First-principles data

1. TiHf2VO8 (space group C222), +2% biaxial strain in the (100) plane, other dimensions held: OFR2 calculated Eg 0.0 eV
2. HP1-silicon(IV) sulfide, shear strain of +1.2% between the [010] and [100] directions: GW (G₀W₀@r2SCAN) calculated direct gap Eg,dir 5.265 eV
3. Pd8Cr (space group No. 139), FM spin arrangement: DFT-PBEsol a-axis lattice constant 8.189 Å, unit-cell parameter c 3.845 Å, calculated density 11.64 g/cm3, average nearest-neighbor distance 2.691 Å
4. ordered Mg0.5Zn0.5Bi2Se4 (space group No. 160): DFT-HSE06 calculated direct gap Eg,dir 1.674 eV
5. η-AuSn4 (space group Ccce): DFT-r2SCAN V/N 25 Å³ per atom [experiment: AuSn4 (Aea2): volume 24.84 Å³/atom (diffraction)]
6. AuNb4 (space group No. 69): DFT-PBEsol N(E) within ~0.2 eV of EF 0.874 states/eV per atom
7. Pb2In6Ba (space group No. 123): DFT-HSE06 V/N 31 Å³ per atom
8. SnGa2Te (space group No. 122), uniaxial strain ∥ [100]: +3%, transverse dimensions constant: vdW-DF2 calculated Eg 0.0 eV